PW91 gives Bi2 Fe2 Rb1 (I4/mmm, no. 139) (spins antiparallel between neighbouring (001) planes) a total magnetic moment per atom of 0.0 μ_B/atom.
MACE-MPA-0 (machine-learned potential) gives In3 O4 (Fd-3m, no. 227) a Voigt–Reuss–Hill shear modulus of 33.28 GPa, a Young's modulus (Voigt–Reuss–Hill average) of 90.71 GPa, a ν_VRH of 0.363, a polycrystalline longitudinal sound velocity of 4.876 km/s, a polycrystalline transverse sound velocity of 2.262 km/s and a Debye temperature from elastic constants of 308.3 K.
MACE-MPA-0 (machine-learned potential) gives Ag2 Nb1 S6 Ta1 (Pmc2_1, no. 26) a lowest zone-center optical phonon frequency (negative if imaginary) of 17.40 cm⁻¹.
DFT (PBE) gives Ti3Pt3Ge2Si (P3m1) (+1% biaxial strain in the (0001) plane, other dimensions held) an average nearest-neighbor distance of 2.574 angstrom, a smallest first-neighbour distance of platinum of 2.535 angstrom and a first-shell Pt bond distance (max.) of 2.631 angstrom.
EAM (force field) gives ZrGa2-type TiAl2 (uniaxial strain ε = -1% along [010]) (remark: without LO-TO splitting) a highest phonon wavenumber at q = 0 (without LO–TO splitting) of 399 cm⁻¹.
DFT (PBEsol) predicts that L10 PtFe (at 6 GPa) has a ΔV/V0 of -2.518 %.
DFT (PBEsol) predicts that Al1 Cu1 O6 Ti2 (R3, no. 146) (remark: doubtful) has an average high-frequency dielectric constant of 9.277 and a direction-averaged n(0) of 3.046.
DFT (PBEsol) gives Ge1 N4 Si2 (P2_1/m, no. 11) (ε_biax = -1% in the (001) plane) a ⟨σ∥⟩ (tension positive) of -4.222 GPa.
rVV10 gives MgGe2ZrO5 (P3m1) (+1.5% biaxial strain in the (0001) plane, other dimensions held) a harmonic mean of the directional hole effective masses of 4.470 m_0, an energy difference ΔE with respect to the unstrained lattice of 5.489 meV per atom and a ⟨σ∥⟩ (tension positive) of 3.686 GPa.
PBE+U predicts that Ba1 Gd2 O9 Ta2 (Aea2, no. 41) has a mean atomic volume of 15 A^3/atom.
DFT (PBEsol) predicts that Bi2 Ca1 Mg2 (P-3m1, no. 164) (ε_biax = -0.5% in the (0001) plane) (remark: without LO-TO splitting) has a highest phonon wavenumber at q = 0 (without LO–TO splitting) of 235 cm⁻¹.
DFT (PBE) gives Au2 Li4 Pb1 Sn1 (R3m, no. 160) a mean atomic volume of 18 A^3/atom.
When GeS (Pnma) is measured, the volume is 20.48 Å³/atom (diffraction). rev-vdW-DF2 gives orthorhombic GeS a mean atomic volume of 21 A^3/atom.
r2SCAN+D3(BJ) gives Pb1 Si1 Sn2 (R3m, no. 160) (uniaxial strain ε = -1% along [0001]) a density of states N(E) averaged over approximately EF ± 0.2 eV of 0.086 states/eV per atom.
GFN1-xTB (tight binding) gives As2 Ga6 P3 Sb1 (Cm, no. 8) (ε_biax = -1% in the (010) plane) a mean atomic volume of 24 A^3/atom.
DFT (PBEsol) gives Pb6SnS7 (R-3) (-3% uniaxial strain along [11-20], other dimensions held) an energy difference ΔE with respect to the unstrained lattice of 7.083 meV per atom and a σ (uniaxial, tension positive) of -3.126 GPa.